Computed values

[MACE-MPA-0 (machine-learned potential)] Fe2PdPt (#123): volume per atom = 14.1 Å3/atom
[PET-OMat-S (machine-learned potential)] NbP2Ta (#174): volume per atom = 18.2 Å3/atom
[GFN1-xTB (tight binding)] Si7Sn (#6), (100) in-plane biaxial strain of +1.5%: volume per atom = 23.5 Å3/atom
[PBEsol] BaMnO6SnW (#216): volume per atom = 13.1 Å3/atom
[PET-MAD-S 1.6 (machine-learned potential)] Ge2NbSi2Ti3 (#25), (001) in-plane biaxial strain of +1.6%: volume per atom = 15.8 Å3/atom
[PBEsol] GeHf2Si3Zr2 (#6): volume per atom = 17.2 Å3/atom
[PET-OMAD-S (machine-learned potential)] Ge3Si3N8 (P-6), -1.5% biaxial strain in the (0001) plane: volume per atom = 11.1 Å3/atom
[r²SCAN] Cd3Pb2Se6Zn (#123), external pressure of 1.5 GPa: volume per atom = 24.1 Å3/atom
[PET-OMAD-S (machine-learned potential)] CuCo2AlO4 (C2/m), at 12 GPa: volume per atom = 9.2 Å3/atom
[PBE] CdTe2Zn (#156), under uniaxial strain of -1.5% in the [11-20] direction: volume per atom = 32.6 Å3/atom
[r²SCAN] TiO2 (P42/nmc): volume per atom = 9.8 Å3/atom; vs lab value: TiO2 (P42/mnm): volume = 10.39 Å³/atom (300 K, diffraction)
[MACE-MPA-0 (machine-learned potential)] GeO8SiSn2 (#10), (001) in-plane biaxial strain of +3%: volume per atom = 11.0 Å3/atom
[PET-OMAD-S (machine-learned potential)] Pb4Se5Sn (#166), (0001) in-plane biaxial strain of +1%: volume per atom = 28.2 Å3/atom
[PBEsol] HfMo2V (#10): volume per atom = 15.9 Å3/atom
[LDA] AgLaO6Ti2 (#123): volume per atom = 11.3 Å3/atom
[r²SCAN] Pt3Hg (Pm-3m), +1.6% biaxial strain in the (111) plane: volume per atom = 16.6 Å3/atom
[GFN1-xTB (tight binding)] GeN4Si2 (#11), (001) in-plane biaxial strain of -1%: volume per atom = 11.7 Å3/atom
[PBE] Cd2HgTe3 (#22): volume per atom = 36.4 Å3/atom
[PBEsol+D3] GaIn3PSb3 (#25), (001) in-plane biaxial strain of +2.25%: volume per atom = 31.1 Å3/atom
[PET-MAD-S 1.6 (machine-learned potential)] Ba2BiNbO6 (P4/mmm): volume per atom = 15.7 Å3/atom
[PBEsol] ZrTi4N5 (R-3m), -1% uniaxial strain along [0001]: volume per atom = 9.8 Å3/atom
[PBEsol] cubic perovskite strontium titanium trioxide: volume per atom = 11.8 Å3/atom; vs lab value: volume = 11.85 Å³/atom (diffraction)
[GFN1-xTB (tight binding)] Al3As2Ga2P3 (#160), under uniaxial strain of +1.5% in the [0001] direction: volume per atom = 22.3 Å3/atom
[r²SCAN+D4] BiLiO2 (#99): volume per atom = 14.0 Å3/atom; vs lab value: BiLiO2 (Ibam): volume = 14.51 Å³/atom (diffraction)